Within LAK, Ca1 Cd2 P2 (space group P-3m1, trigonal) is found to have a calculated LAK band gap of 1.87 eV. Experimentally, Ca1 Cd2 P2 (P-3m1) has a band gap of 1.58 eV (powder, photoluminescence).

Within LAK, Tl2Lu3AsSe4 (space group R-3m) is found to have a calculated LAK band gap of 0.86 eV.

Within LAK, TaIrSn (space group F-43m) is found to have a calculated LAK band gap of 1.33 eV. Experiment gives it an optical gap of 2.4 eV (diffuse reflectance).